Simulation summary

| compound | symmetry | system | method | mean atomic volume [Å^3/atom] | measured |
|---|---|---|---|---|---|
| PtCuSn2 | P-3m1 | +1% (0001) biaxial strain | WC | 19.8 | - |
| FeCoNi | Imm2 | - | MEAM (force field) | 11.4 | - |
| Hf5CN4 | R-3m | +3% (0001) biaxial strain | GGA-PBEsol | 11.9 | - |
| sarcopside-type Ni3P2O8 | P21/c | ε_[010] = +2%, uniaxial | GGA-PBEsol | 10.5 | unstrained Ni3P2O8 (P21/c): volume = 10.65 Å³/atom (diffraction) |